First-principles data

InGa2Bi3 in P3m1 (-0.8% biaxial strain in the (0001) plane) was studied in PBE, where its electronic density of states near the Fermi level (within about 0.2 eV) equals 0.126 states/eV per atom, its strain energy E_s equals 0.981 meV/atom and its average in-plane stress (tensile positive) equals -0.553 GPa.
Within r²SCAN, Yb2RbTlS2Se2 in R3m, No. 160 (remark: doubtful) is found to have an electronic density of states near the Fermi level (within about 0.2 eV) of 1.523 states/eV per atom.
MnTiAsSb in P3m1, No. 156 was studied in PBE+rVV10L, where its electronic density of states near the Fermi level (within about 0.2 eV) equals 0.693 states/eV per atom, its mean Fermi velocity ⟨v_F⟩ equals 3.099 10⁵ m/s, its spin polarization near the Fermi level equals 8.66 % and its maximum spin magnetic moment on a single atom equals 3.090 Bohr magnetons.
Within WC, NbAg in Cmmm, No. 65 is found to have an electronic density of states near the Fermi level (within about 0.2 eV) of 0.947 states/eV per atom and a mean Fermi velocity ⟨v_F⟩ of 5.327 10⁵ m/s.
Within PBEsol, Pt2Ni2SiGe3 in Pm, No. 6 (ε_[010] = +1.2%, uniaxial) is found to have an electronic density of states near the Fermi level (within about 0.2 eV) of 0.314 states/eV per atom, a strain energy E_s of 0.751 meV/atom and a longitudinal stress in uniaxial tension (+) or compression (−) of 1.262 GPa.
Within PBE, MoGeSi in I4mm, No. 107 (-2.4% (110) biaxial strain) (remark: doubtful) is found to have an electronic density of states near the Fermi level (within about 0.2 eV) of 0.093 states/eV per atom.
Within SCAN, zinc blende NbN in F-43m, No. 216 is found to have an electronic density of states near the Fermi level (within about 0.2 eV) of 0.690 states/eV per atom and a mean Fermi velocity ⟨v_F⟩ of 3.948 10⁵ m/s.
WP2 in C2/m was studied in PBEsol, where its electronic density of states near the Fermi level (within about 0.2 eV) equals 0.273 states/eV per atom.
Within r²SCAN, IrCu2Al6 in P2/m is found to have an electronic density of states near the Fermi level (within about 0.2 eV) of 0.312 states/eV per atom.
Within WC, GaAg in Pm-3m is found to have an electronic density of states near the Fermi level (within about 0.2 eV) of 0.358 states/eV per atom and a mean Fermi velocity ⟨v_F⟩ of 11.57 10⁵ m/s.
IrCo in R-3m was studied in PBE (remark: not the ground state), where its electronic density of states near the Fermi level (within about 0.2 eV) equals 1.428 states/eV per atom, its mean Fermi velocity ⟨v_F⟩ equals 3.816 10⁵ m/s, its spin polarization near the Fermi level equals -14.68 % and its maximum spin magnetic moment on a single atom equals 1.568 Bohr magnetons.
Nb2CuAl in Pmmm, No. 47 (+1% (001) biaxial strain, out-of-plane dimension fixed) was studied in LAK, where its electronic density of states near the Fermi level (within about 0.2 eV) equals 0.567 states/eV per atom.
Bi2CuSn in Pm, No. 6 was studied in PBEsol, where its electronic density of states near the Fermi level (within about 0.2 eV) equals 0.518 states/eV per atom.
A nanosheet of NbSnS4 was studied in RPBE, where its electronic density of states near the Fermi level (within about 0.2 eV) equals 0.454 states/eV per atom.
Within PBE, BePbS2 in P4/mmm, No. 123 is found to have an electronic density of states near the Fermi level (within about 0.2 eV) of 0.186 states/eV per atom and a mean Fermi velocity ⟨v_F⟩ of 6.842 10⁵ m/s.
Within r²SCAN, LaMn2Si2 in I4/mmm, No. 139 (+3% (001) biaxial strain) is found to have an electronic density of states near the Fermi level (within about 0.2 eV) of 0.652 states/eV per atom, a spin polarization near the Fermi level of -21.86 % and a maximum spin magnetic moment on a single atom of 2.300 Bohr magnetons. As measured, unstrained LaMn2Si2 (I4/mmm) has an ordered moment of 2.74 μB (for Mn, 4.2 K, neutron powder diffraction).
Within PBEsol, a sheet of FeSe (remark: doubtful) is found to have an electronic density of states near the Fermi level (within about 0.2 eV) of 0.678 states/eV per atom.
Within PBEsol, Ru2GeSi in Pmn21 is found to have an electronic density of states near the Fermi level (within about 0.2 eV) of 0.704 states/eV per atom.
orthorhombic NiGe (ε_[100] = -0.75%, uniaxial) was studied in PBEsol, where its electronic density of states near the Fermi level (within about 0.2 eV) equals 0.299 states/eV per atom, its strain energy E_s equals 0.437 meV/atom and its longitudinal stress in uniaxial tension (+) or compression (−) equals -1.192 GPa.
Within PBE, TaSiC2 in P3m1 is found to have an electronic density of states near the Fermi level (within about 0.2 eV) of 0.277 states/eV per atom.
Within r²SCAN, AuIn3 in P6_3/mmc, No. 194 (remark: doubtful) is found to have an electronic density of states near the Fermi level (within about 0.2 eV) of 0.417 states/eV per atom.
TlAlBi2 in P4/mmm, No. 123 was studied in PBE+SOC, where its electronic density of states near the Fermi level (within about 0.2 eV) equals 0.546 states/eV per atom.
TaMoN2 in P4/mmm, No. 123 was studied in PBEsol (remark: doubtful), where its electronic density of states near the Fermi level (within about 0.2 eV) equals 0.558 states/eV per atom and its mean Fermi velocity ⟨v_F⟩ equals 6.068 10⁵ m/s.
Within PBEsol, Ru2PtNi in P4/mmm, No. 123 is found to have an electronic density of states near the Fermi level (within about 0.2 eV) of 1.648 states/eV per atom, a mean Fermi velocity ⟨v_F⟩ of 3.004 10⁵ m/s, a polycrystalline shear modulus in the Voigt-Reuss-Hill approximation of 140.4 GPa, a VRH Young's modulus of 364.4 GPa, a C11 of 459.2 GPa and a C12 of 203.1 GPa.
MnP-type NiSi (+1.2% (001) biaxial strain) was studied in PBEsol, where its electronic density of states near the Fermi level (within about 0.2 eV) equals 0.255 states/eV per atom, its strain energy E_s equals 3.113 meV/atom and its average in-plane stress (tensile positive) equals 3.484 GPa.
Within r²SCAN, CrAl3 in Pm-3m, No. 221 (lattice fixed to that of CrIr3) is found to have an electronic density of states near the Fermi level (within about 0.2 eV) of 0.272 states/eV per atom, a mean Fermi velocity ⟨v_F⟩ of 7.025 10⁵ m/s, a spin polarization near the Fermi level of -2.05 % and a maximum spin magnetic moment on a single atom of 2.878 Bohr magnetons.
YHg in Pm-3m (+2% biaxial strain in the (001) plane, other dimensions held) was studied in rSCAN, where its electronic density of states near the Fermi level (within about 0.2 eV) equals 0.800 states/eV per atom, its mean Fermi velocity ⟨v_F⟩ equals 4.639 10⁵ m/s, its strain energy E_s equals 9.432 meV/atom and its average in-plane stress (tensile positive) equals 2.872 GPa.
TiNbGe2Si2 in C2, No. 5 (-1.6% (100) biaxial strain) was studied in revPBE, where its electronic density of states near the Fermi level (within about 0.2 eV) equals 0.281 states/eV per atom.
Within PBE, La2CuSi in P4/mmm, No. 123 is found to have an electronic density of states near the Fermi level (within about 0.2 eV) of 0.766 states/eV per atom and a mean Fermi velocity ⟨v_F⟩ of 3.382 10⁵ m/s.
Within PBEsol, CaHgSn2 in P4/mmm, No. 123 is found to have an electronic density of states near the Fermi level (within about 0.2 eV) of 0.519 states/eV per atom.
Within PBEsol, NiMo2 in Fm-3m, No. 225 is found to have an electronic density of states near the Fermi level (within about 0.2 eV) of 1.264 states/eV per atom and a mean Fermi velocity ⟨v_F⟩ of 3.597 10⁵ m/s.
Within PBE, MnFe2Ni3 in P4/mmm (+1% biaxial strain in the (001) plane, other dimensions held) is found to have an electronic density of states near the Fermi level (within about 0.2 eV) of 0.897 states/eV per atom, a spin polarization near the Fermi level of -23.08 % and a maximum spin magnetic moment on a single atom of 3.047 Bohr magnetons.